Simulation summary

crystal  space group  case  lab value  method  remark  result
orthorhombic TiNi  Cmcm  -  TiNi (Pm-3m): formation enthalpy = -62.19 kJ/mol (solution calorimetry in liquid Al)  PBEsol  -  formation energy -0.41 eV/atom
orthorhombic Mn<sub>2</sub>SnS<sub>4</sub>  Cmmm  P on the S site (P<sub>S</sub>) (5-fold site), 1 in 16  -  HSE06  doubtful  net spin moment of the cell 0.250 μB; largest spin moment on one atom 4.460 μB
hexagonal La<sub>2</sub>PdSb<sub>2</sub>  P6<sub>3</sub>mc  -  -  PBEsol  doubtful  density of states within about 0.4 eV of the Fermi level 0.247 states/eV per atom
monoclinic SrS<sub>2</sub>  C2/c  (0 1 0) slab, 6.7 Å film  -  r2SCAN+rVV10  -  ionization potential 4.09 eV
rhombohedral Ge<sub>5</sub>Si<sub>2</sub>  R3m  neutral vacant Ge site (Va<sub>Ge</sub>) (site 3 of 10), 42-atom cell  -  HSE06  doubtful: the run may have ended in a false, metastable or unconverged electronic or spin state  computed gap between filled and empty levels 0.000 eV
orthorhombic Sr<sub>2</sub>Rh<sub>4</sub>BiSb<sub>3</sub>  C222  Cd on the Sb site (Cd<sub>Sb</sub>) (5-fold site), 1 in 9  -  HSE06  -  density of states within about 0.4 eV of the Fermi level 0.426 states/eV per atom
tetragonal Cs<sub>2</sub>AlH<sub>5</sub>  P4/mmm  -  -  r²SCAN  -  bulk modulus 19 GPa
Ir<sub>2</sub>CoAl  -  (11-20) slab, about 8 Å thick  -  HSE06  doubtful  work function 4.46 eV
orthorhombic Pd<sub>4</sub>Sn  Fdd2  neutral vacant Pd site (Va<sub>Pd</sub>) (13-fold site), 30-atom cell, Pd-rich  -  SG4  doubtful: it includes the strain energy of another functional's geometry  formation energy 1.32 eV
hexagonal Mn<sub>5</sub>Si  P-62m  (10-10) slab, 7.3 Å film  -  PBEsol  doubtful  surface energy 3.05 J/m2
monoclinic ordered PbS<sub>0.5</sub>Te<sub>0.5</sub>  C2/m  -  -  HISS  -  computed smallest direct gap 1.185 eV
monoclinic ordered GaP<sub>0.5</sub>Sb<sub>0.5</sub>  Cm  -  -  r2SCAN+D3(BJ)  -  formation energy -0.31 eV/atom